| Compound | Space group | System | Functional | Mean atomic volume [Å3/atom] | experiment |
|---|---|---|---|---|---|
| In7PAs6 | R3, #146 | - | r²SCAN | 28.1 | - |
| orthorhombic sodium fluoroborate | - | +1% equibiaxial strain in (001) | GGA-PBE | 12.8 | unstrained NaBF4 (Cmcm): volume = 12.11 Å³/atom (diffraction) |
| MoSiC2 | P-4m2, #115 | +3% equibiaxial strain in (001) | AM05 | 11.9 | - |
| antiperovskite La3AlN | Pm-3m, #221 | P = 1 GPa | PET-MAD-S 1.6 (machine-learned potential) | 25.7 | - |